First-principles data

PET-OMAD-S (machine-learned potential) predicts that ordered Ta$_{0.5}$Nb$_{0.5}$W$_3$ [Cmmm, #65] has a transverse speed of sound in a polycrystal of 2.367 km/s and an elastic Debye temperature of 313.1 K. BEEF-vdW gives CaAu4Sb2 [R-3m] (remark: doubtful: it includes the strain energy of another functional's geometry) a formation energy of -0.3 eV/atom. HSE06+D3 gives Au1 Cl3 [P2$_1$/c, #14] (at a pressure of 2 GPa) a volume of 24 Å³/atom. In experiments on Au1 Cl3 (P21/c) at ambient pressure, the volume is 26.81 Å³/atom (diffraction). r²SCAN+rVV10 gives Cu1 In2 Ni2 [P3m1, #156] a formation energy of -0.1 eV/atom. MS-PBEl predicts that C$_{10}$H$_6$F$_2$AuI$_4$N$_2$ [P-1, #2] has a computed band gap of 0.0 eV. GGA-PBEsol gives CaCu5-type YCo$_5$ (+1.5% shear deformation between [11-20] and [1-100]) a density of states within about 0.2 eV of the Fermi level of 1.573 states/eV per atom, a spin polarisation near the Fermi level of -76.44 %, a largest spin moment on one atom of 1.465 μB, an energy relative to the unstrained cell of 0.433 meV/atom and a shear stress of 0.758 GPa. As measured, unstrained YCo5 (CaCu5 type, P6/mmm) has an ordered moment of 1.72 μB (for Co, 3g site, neutron diffraction). GGA-PBEsol gives Al1 Ba4 Ga3 Mg4 [I4mm, #107] (uniaxially strained by +1.5% along [110]) an energy relative to the unstrained cell of 0.730 meV/atom and a uniaxial stress, positive in tension of 0.678 GPa. GGA-PBEsol gives Bi3 K1 Mg4 [P4/mmm, #123] a shear modulus (Hill average) of 8.48 GPa, a Young's modulus (Hill average) of 22.68 GPa, an elastic constant C11 of 55.70 GPa, an elastic constant C12 of 9.18 GPa and an elastic constant C13 of 11.17 GPa. HSE predicts that Al2 Ca1 S4 [I422, #97] has a computed smallest direct gap of 4.768 eV. In experiments on Al2 Ca1 S4 (Fddd), the band gap is 4.83 eV (single crystal, 13 K, optical absorption). SevenNet-0 (machine-learned potential) gives B3 W2 [Imm2, #44] (ε$_{biax}$ = +0.5% in the (100) plane) an energy relative to the unstrained cell of 0.486 meV/atom and a mean in-plane stress, positive in tension of 1.537 GPa. HSE gives Fe4 Ta5 W1 [P4/mmm, #123] (at a pressure of 3 GPa) a volume of 15 Å³/atom. BEEF-vdW gives Bi2 O6 Zn1 [C2, #5] (remark: doubtful: the average over energy may be far from the value at the Fermi level itself, and can even change the other way) a density of states within about 0.2 eV of the Fermi level of 0.177 states/eV per atom. MS0 gives As1 Ba1 O6 V1 [P-31c, #163] a mean electron effective mass of 1.11 m_e. r²SCAN+SOC predicts that Cd1 Pb2 Te3 [I4/mmm, #139] (in the unit cell of Hg$_2$CdTe$_3$) has a density of states within about 0.2 eV of the Fermi level of 0.141 states/eV per atom. GGA-PBEsol gives Co6HfGe4 [P-6m2] a formation energy of -0.4 eV/atom. r²SCAN predicts that Bi1 Li1 Mn1 [P4/nmm, #129] (remark: not the ground state; without LO-TO splitting) has a highest zone-center phonon frequency of 285 cm-1. r²SCAN+SOC predicts that ZnGa5 [Cmmm] (remark: doubtful: it includes the strain energy of another functional's geometry) has a formation energy of 0.1 eV/atom. rev-vdW-DF2 gives H1 Na1 Se1 [Ama2, #40] an onset of strong absorption (10 per μm) of 3.831 eV, a reflectance at 589 nm of 12.30 %, a refractive index at 589 nm of 2.080, an extinction coefficient at 589 nm of 0.002, a refractive index at 193 nm of 1.778 and an extinction coefficient at 193 nm of 1.259. MACE-MPA-0 (machine-learned potential) predicts that Al2 Co3 Ni1 Pt1 Ti3 [Cm, #8] (uniaxially strained by -2.4% along [010]) has a volume of 13 Å³/atom. HSE predicts that a 2D sheet of Cl1 Te1 Y1 (remark: doubtful) has an electron affinity of 3.9 eV. r²SCAN predicts that WAg2Ni2 [C2/m] (-2% biaxial strain in the (001) plane) has a longest distance from W to its first shell of neighbours of 3.206 Å. LAK gives AlAsSiS [P3m1] a mean electron effective mass of 0.56 m_e. PET-OMat-S (machine-learned potential) predicts that ordered Sr$_{0.2}$Ca$_{0.8}$Ag [P4/mmm, #123] (remark: without LO-TO splitting) has a highest zone-center phonon frequency of 169 cm-1. MACE-MPA-0 (machine-learned potential) gives Hf2ZrTiO8 [C2/m] a volume of 12 Å³/atom.